First-principles data

## SiTeS4 [P2/m, No. 10]
rev-vdW-DF2 results
directionally averaged hole effective mass (harmonic mean): 0.324 mₑ
Hill-averaged shear modulus G_H: 20.93 GPa
Young's modulus (Voigt–Reuss–Hill average): 52.38 GPa
Poisson's ratio (Hill): 0.251

## ordered BaS0.8Se0.2 [C2/m, No. 12]
mTASK results
calculated VBM–CBM gap: 4.18 eV

## In3B4P4As3 [R3m]
PET-MAD-S 1.6 (machine-learned potential) results
formation energy from the elements: -0.09 eV atom⁻¹

## ordered In0.2Ga0.8As0.6Sb0.4 [R3m, No. 160]
DFT-PBEsol results
frequency of the lowest Γ-point optical mode (negative values denote imaginary frequencies): 33.97 cm⁻¹

## YHS2 [Pmn21, No. 31]
MACE-MPA-0+D3(BJ) (machine-learned potential) results
bulk elastic modulus: 27 GPa

## La2NiPtSi2 [Pc]
DFT-HSE06 results
V/N: 21.2 Å³ per atom

## Sr2MgLi [P4mm]
DFT-r2SCAN results
electron-phonon resistivity at 300 K: 18.4 μΩ-cm

## half-Heusler NbIrGe, -1.5% uniaxial strain along [111]
TM results
V/N: 17.6 Å³ per atom
experimental value: unstrained NbIrGe (Pnma): volume 15.52 Å³/atom (diffraction)

## Ga4BP5 [R3m, No. 160]
PET-OMAD-S (machine-learned potential) results
formation energy from the elements: -0.26 eV atom⁻¹

## AlB3N2As2 [Cmm2, No. 35]
r2SCAN+SOC results
density of states within about 0.4 eV of the Fermi energy: 0.207 states/eV per atom

## FePd3Al4 [P4/mmm, No. 123]
DFT-HSE06 results
frequency of the lowest Γ-point optical mode (negative values denote imaginary frequencies): 81.27 cm⁻¹

## ScIn2N3 [Imm2]
mTASK results
directionally averaged hole effective mass (harmonic mean): 1.005 mₑ